C6H9NO4 (P212121): calculated and measured properties

### Volume
| source | value | notes |
|---|---|---|
| experiment | 8.45 Å³/atom | 190 K, diffraction |
| r²SCAN+rVV10 | 7.96 Å³/atom | calculated |